Simulation summary

| formula | space group | case | functional | remark | result | experiment |
|---|---|---|---|---|---|---|
| ordered GeS0.25Se0.5Te0.25 | - | 2D sheet | PBE | - | mean distance to the nearest neighbour 2.532 Å; height between the outermost atoms 2.856 Å; lattice constant a 3.991 Å; lattice constant b 8.622 Å; mean distance from Ge to its 5 nearest neighbours 2.877 Å | - |
| ordered PbS0.25Se0.5Te0.25 | - | 2D sheet | PBE | - | lattice constant a 4.421 Å; lattice constant b 8.964 Å; mean distance to the nearest neighbour 2.826 Å; height between the outermost atoms 3.167 Å; mean distance from Pb to its 5 nearest neighbours 3.093 Å | - |
| monoclinic ordered InTe0.25Se0.625S0.125 | No. 6 | - | MACE-MPA-0+D3(BJ) (machine-learned potential) | - | volume 31.0 Å³ per atom | - |
| triclinic In8AlGa3P12 | No. 1 | - | PBE+D4 | doubtful: it includes the strain energy of another functional's geometry | energy of formation -0.27 eV per atom | - |
| orthorhombic Pd6Au3In2Bi | No. 69 | substitutional Cd impurity at the Au site (next to 4 Bi and 8 Pd), site fraction 1/6 | PBE | - | density of states within about 0.4 eV of the Fermi level 0.398 states/eV per atom | - |
| tetragonal SiO2 (silicon(IV) oxide) | No. 82 | (110) face, 6.3 Å thick | PBEsol | - | electron affinity 4.80 eV | SiO2 (phase not stated): electron affinity 0.9 eV |
| monoclinic indium(II) selenide | - | 2D sheet, 1 ML | PBE+D3(BJ) | - | hole mass (harmonic mean over directions) 0.703 m_e | - |
| orthorhombic ZnGeN2 | Pna21 | - | LDA | - | calculated smallest direct gap 2.033 eV | band gap 3.2 eV (powder, diffuse reflectance at room temperature) |
| WS2 (tungsten(IV) sulfide) | - | neutral W vacancy in a sheet, simulation box of 36 atoms | HSE06@PBE | - | electron affinity 5.13 eV | - |
| cubic cobaltosic oxide | - | neutral Co vacancy (6-fold site), simulation box of 28 atoms | PBEsol | doubtful | net spin moment of the cell 0.004 μB; largest spin moment on one atom 2.091 μB | - |
| Zn4S3O | P-43m | - | PBEsol+D3 | - | elastic Debye temperature 355.9 K | - |
| Nb2O5 (diniobium pentoxide) | - | neutral Nb vacancy (5-fold site) in a sheet, simulation box of 28 atoms | PBE | doubtful | ionization potential 8.72 eV | - |
| alpha-germanium | - | - | RPBE | - | volume 24.5 Å³ per atom | volume 22.63 Å³/atom (298 K, diffraction) |
| trigonal ordered Ga0.5Al0.5N | No. 156 | - | r2SCAN | - | volume 10.9 Å³ per atom | - |
| triclinic ordered LiAlSi1.5Ge0.5O6 | No. 1 | - | PBE | - | mean distance from Si to its 4 nearest neighbours 1.643 Å | - |
| orthorhombic Zn2SiO4 (zinc orthosilicate) | No. 55 | (010) face, 4.7 Å thick | PBEsol | - | surface energy 1.06 J/m² | - |
| monoclinic ordered Mo0.5W0.5S2 | No. 12 | 2D sheet, 1 ML | HSE06 | - | calculated band gap 2.32 eV | Mo0.5W0.5S2 (alloy, P63/mmc): band gap 2.2 eV (1 layer, 300 K, scanning tunnelling spectroscopy) |
| hexagonal ordered Ge1.5Si1.5N4 | No. 174 | - | HSE06 | - | calculated widest gap near the Fermi level 4.680 eV; calculated gap between filled and empty levels 4.680 eV | - |
| Ga3AsBi2 | Cm | neutral Bi-on-Ga antisite (next to 2 As and 2 Bi), 30-atom cell | PBEsol | - | density of states within about 0.4 eV of the Fermi level 0.103 states/eV per atom | - |
| tetragonal scheelite BiVO4 | I41/a | - | PBE+U | - | volume 13.4 Å³ per atom | BiVO4 (Pbcn): volume 13.51 Å³/atom (diffraction) |
| HfSn3S8 | - | 2D sheet | LDA | - | ionization potential 6.79 eV | - |
| rock-salt hafnium(III) nitride | - | neutral B interstitial, 32-atom simulation cell, N-rich chemical potentials | PBE | doubtful: it includes the strain energy of another functional's geometry | defect formation energy 4.36 eV | - |
| tetragonal WGe2 (tungsten digermanide) | No. 139 | (100) face, 8.4 Å thick | PBE | - | calculated band gap 0.00 eV | - |
| tetragonal In2AlAs3 (100) surface | No. 119 | 8.4 Å thick | r2SCAN | - | ionization potential 5.25 eV | - |